First-principles data

When Au (Fm-3m) is measured, the volume is 16.96 Å³/atom (diffraction). At the DFT-LDA level, Au in Fm-3m shows a volume of 17 Å³ per atom. As measured, RuAl (Pm-3m) has a Poisson's ratio of 0.28 (polycrystal, experimental column of Table 8). According to DFT (PBEsol), B2 ruthenium aluminide has a highest zone-centre vibration of the computed cell of 363.1 cm⁻¹, a Poisson's ratio (Hill average) of 0.278, a longitudinal speed of sound in a polycrystal of 6.806 km/s, a transverse speed of sound in a polycrystal of 3.772 km/s and an elastic Debye temperature of 529.5 K. At the r2SCAN meta-GGA level, B2 AlIr in No. 221 (biaxially strained by -1.5% in the (001) plane) (remark: doubtful) shows a mean Fermi velocity of 3.822 10⁵ m/s. At the DFT-LDA level, BaIn4 in I4/mmm shows a calculated band gap of 0.0 eV. At the GLLB-SC level, TiSiC2 in P3m1 shows a hole mass (harmonic mean over directions) of 0.531 m_e. When NaNO2 (Imm2) is measured, the bulk modulus is 21.9 GPa (single crystal, diamond-anvil single-crystal XRD). At the DFT (PBEsol) level, orthorhombic sodium nitrite in No. 44 shows a bulk modulus of 27 GPa. At the DFT (PBE) level, GaAl2P2As in I-4m2 shows an elastic constant C13 of 55.10 GPa, an elastic constant C33 of 117.5 GPa, an elastic constant C44 of 56.84 GPa, a Poisson's ratio (Hill average) of 0.253, a Vickers hardness (empirical estimate) of 6.776 GPa and a longitudinal speed of sound in a polycrystal of 6.425 km/s. At the DFT (PBE) level, YGaN2 in P-4m2 (-3% biaxial strain in the (001) plane) shows a mean electron mass of 0.23 electron masses. According to DFT (PBEsol), 2H-copper gallium oxide in No. 194 (remark: doubtful) has a thermal expansion coefficient along the c axis at 300 K of 1.499 10⁻⁶/K. Experiment gives Mg2Si (Fm-3m) a volume of 21.34 Å³/atom (diffraction). According to DFT (PBEsol), Mg2Si in Fm-3m has a volume of 21 Å³ per atom. At the DFT-LDA level, B2 LaMg (+1% uniaxial deformation along [001]) shows a density of states within about 0.2 eV of the Fermi level of 0.947 states/eV per atom, a mean Fermi velocity of 3.969 10⁵ m/s, an energy relative to the unstrained cell of 0.199 meV/atom and a uniaxial stress, positive in tension of 0.232 GPa. As measured, KO3Br (R3m) at ambient pressure has a volume of 16.95 Å³/atom (diffraction). At the r2SCAN meta-GGA level, KO3Br in R3m (at 1.5 GPa) shows a volume of 16 Å³ per atom. According to DFT (PBEsol), rhombohedral TlY in No. 166 has a bulk modulus of 64 GPa. According to PBE0, layered LCO in No. 166 has a calculated smallest direct gap of 5.076 eV. In experiments on LiCl (Fm-3m), the highest zone-centre phonon is 201 cm⁻¹ (film, far-infrared transmission). At the DFT (PBEsol) level, B1 lithium chloride (remark: without LO-TO splitting) shows a top optical phonon of 209 cm⁻¹. At the DFT (PBEsol) level, tetragonal TaTi2ZrN4 in No. 99 shows a density of 8.550 g/cm³, a mean distance to the nearest neighbour of 2.102 Å, a lattice constant a of 3.079 Å, a lattice constant c of 8.685 Å and a mean distance from the Ta site to its 6 nearest neighbours of 2.185 Å. When unstrained Al4C3 (R-3m) is measured, the volume is 11.42 Å³/atom (diffraction). According to PET-MAD-S 1.6 (machine-learned potential), rhombohedral Al4C3 in R-3m (+2.4% uniaxial strain along [0001]) has a volume of 12 Å³ per atom. In the lab, unstrained CdTe (zincblende, F-43m) shows a bulk modulus of 42 GPa. According to DFT (PBEsol), zinc-blende cadmium telluride (+1.6% uniaxial deformation along [110]) has a bulk modulus of 40 GPa. According to DFT (PBEsol), rhombohedral zinc germanium nitride in No. 166 (biaxially strained by -1.2% in the (0001) plane) has a lattice constant a of 2.921 Å, a lattice constant c of 15.15 Å, a density of 7.386 g/cm³, a mean distance to the nearest neighbour of 2.064 Å, a shortest distance from Zn to its first shell of neighbours of 2.203 Å and a longest distance from Zn to its first shell of neighbours of 2.203 Å. At the r²SCAN+rVV10 level, tetragonal Rh2KP2 in No. 139 shows a density of states within about 0.2 eV of the Fermi level of 0.276 states/eV per atom. Measurements on MgO (Fm-3m) find a volume of 9.44 Å³/atom (diffraction). At the DFT (PBE) level, cubic magnesia in No. 225 shows a volume of 10 Å³ per atom. According to DFT (PBEsol), tetragonal Al2PAs in No. 115 (biaxially strained by +1.5% in the (001) plane) has an elastic constant C33 of 105.5 GPa, an elastic constant C44 of 55.51 GPa, an energy relative to the unstrained cell of 3.426 meV/atom, a mean in-plane stress, positive in tension of 1.677 GPa, a Poisson's ratio (Hill average) of 0.261 and a longitudinal speed of sound in a polycrystal of 6.584 km/s. According to r2SCAN meta-GGA, V2CN in P3m1 (on the lattice of Nb2CN) has a net moment of 0.8 μB per atom. In experiments on unstrained RbBr (rocksalt, Fm-3m), the band gap is 7.4 eV. According to HSE06@PBE, cubic rubidium bromide in No. 225 (in the unit cell of RbI) has a calculated smallest direct gap of 5.031 eV. At the revPBE level, Ge3C in P-4m2 shows a volume of 18 Å³ per atom. In the lab, HgTe (F-43m) shows a linear thermal expansion coefficient of 4.8 10⁻⁶/K (zincblende, 293 K). At the DFT (PBEsol) level, cubic mercuric telluride in No. 216 (remark: doubtful) shows a mean linear thermal expansion coefficient at 300 K of 4.956 10⁻⁶/K. In experiments on ZrRu (Pm-3m) at ambient pressure, the volume is 17.16 Å³/atom (diffraction). According to DFT (PBE), B2 ZrRu in Pm-3m (at 4 GPa) has a volume of 17 Å³ per atom. Measurements on Nb (Im-3m) find a volume of 18.07 Å³/atom (diffraction). According to DFT-LDA, cubic niobium metal in No. 229 has a volume of 17 Å³ per atom. Measurements on TiC (Fm-3m) find a bulk modulus of 242 GPa (rock-salt). At the PET-OMAD-S (machine-learned potential) level, B1 titanium monocarbide shows a bulk modulus of 277 GPa. When KMgF3 (Pm-3m) is measured, the volume is 12.70 Å³/atom (diffraction). At the r²SCAN+rVV10 level, cubic perovskite potassium magnesium trifluoride shows a volume of 12 Å³ per atom. At the DFT (PBEsol) level, trigonal Cs3Br2Cl in No. 164 shows a shear modulus (Hill average) of 9.50 GPa, a Young's modulus (Hill average) of 23.94 GPa, a highest zone-centre vibration of the computed cell of 91.90 cm⁻¹, an energy of mixing from CsCl and CsBr in the Pm-3m structure of 5.867 meV/atom, a Poisson's ratio (Hill average) of 0.260 and a longitudinal speed of sound in a polycrystal of 2.562 km/s. In experiments on unstrained SnAu (nickel arsenide structure, P63/mmc), the resistivity is 10 μΩ cm (298 K, approximate). According to DFT (PBEsol), delta-SnAu (biaxially strained by +3% in the (11-20) plane) has a resistivity at 300 K of 12 μΩ cm.